Computed values

Al1 In2 P2 Sb1 in Imm2, (010) facet, 10.6 Å film
functional: DFT (PBE)
remark: doubtful: it includes the strain energy of another functional's geometry
E_surf: 0.56 J/m²

Ge4Se3Te, sheet
functional: WC
remark: doubtful
electron affinity: 3.47 eV

MgCr2O4 (magnesium chromite) in I4_1/amd
functional: DFT (PBEsol)
cell parameter a: 5.928 Å
unit cell dimension c: 8.106 Å
experiment: a = 5.894, c = 8.315 Å (5.7 K, synchrotron X-ray powder diffraction)

Fe2O3 (iron sesquioxide) in R-3c, (0001) facet, 4.4 Å film
functional: r2SCAN+rVV10
remark: doubtful
work function: 4.08 eV
experiment: work function = 5.4 eV (α, single crystal, (0001) face, polished and annealed)

rhombohedral indium(II) selenide
functional: r2SCAN meta-GGA
calculated Eg^dir: 0.695 eV
experiment: smallest direct gap = 1.35 eV (rhombohedral)

zinc-blende mercuric telluride, (110) facet, 13.8 Å film
functional: DFT (PBE)
valence band maximum below the vacuum level: 4.45 eV
experiment: HgTe (F-43m): ionisation energy = 5.5 eV (photoelectric threshold)

Nb3 O8 W1 in C222
functional: DFT-LDA
cell volume per atom: 11.1 Å^3/atom

C2 Si1 Ta1 in P3m1
functional: DFT (PBEsol)
cell parameter a: 3.208 Å
unit cell dimension c: 21.79 Å

As4P3I3 in Cm, sheet, 4 layers
functional: RPBE+D3
remark: doubtful: the k-mesh, or the interpolation on it, may be too coarse
work function: 5.09 eV

PbGeSSe in Pmn21, (100) surface, 8.1 Å film
functional: DFT-LDA
electron affinity: 4.19 eV

PdNi in R-3m, (11-20) surface, 8.1 Å film
functional: DFT (PBEsol)
work function: 4.76 eV

ordered Ta0.5Nb0.5C in P-6m2, (11-20) facet, 3.7 Å film
functional: DFT (PBE)
electronic DOS in a window of about ±0.2 eV centered on the Fermi energy: 0.307 states/eV per atom

InAlO3 in R32
functional: GW (G0W0@PBEsol)
calculated band gap: 4.28 eV

Ge1 Si1 W1 in P3_212, (0001) facet, 8.9 Å film
functional: DFT (PBEsol)
E_surf: 1.79 J/m²

Sn2 Zr1 in Fddd
functional: DFT-LDA
remark: doubtful: it includes the strain energy of another functional's geometry
formation energy per atom: -0.52 eV/atom

InGaN2 in P-4m2, neutral In vacancy, 32-atom cell, from the pure elements
functional: MACE-MPA-0 (machine-learned potential)
E_f: 5.00 eV

C54 TiSi2 in Fddd
functional: PET-OMat-S (machine-learned potential)
cell volume per atom: 14.1 Å^3/atom
experiment: volume = 14.14 Å³/atom (diffraction)

Ge (germanium) in I4/mmm
functional: AM05
calculated band gap: 0.00 eV

Cu3 Ni1 in R-3m, (11-20) facet, 3.7 Å film
functional: r2SCAN meta-GGA
remark: doubtful: it includes the strain energy of another functional's geometry
E_surf: 1.97 J/m²

defect chalcopyrite cadmium aluminum selenide in I-4, Bi_Cd defect, 1 in 5
functional: r2SCAN meta-GGA
calculated largest spacing between adjacent energy levels near the Fermi level: 1.577 eV
calculated HOMO-LUMO energy gap ΔEHL: 0.589 eV
experiment: undoped CdAl2Se4 (I-4): band gap = 3.08 eV (13 K, optical energy gap)

Bi1 La2 O6 Ti1 in R3
functional: HSE06 hybrid DFT
calculated HOMO-LUMO energy gap ΔEHL: 1.655 eV
largest atomic spin magnetic moment: 0.520 μB

Al1 Ga5 Se6, ultrathin sheet
functional: DFT (PBE)
remark: doubtful
valence band maximum below the vacuum level: 5.76 eV

CdCl2, Br substituting for Cl in a sheet, 1 in 24
functional: HSE06 hybrid DFT
valence band maximum below the vacuum level: 8.76 eV

CrBr3 (chromium(III) bromide), ultrathin sheet
functional: r2SCAN meta-GGA
largest atomic spin magnetic moment: 2.820 μB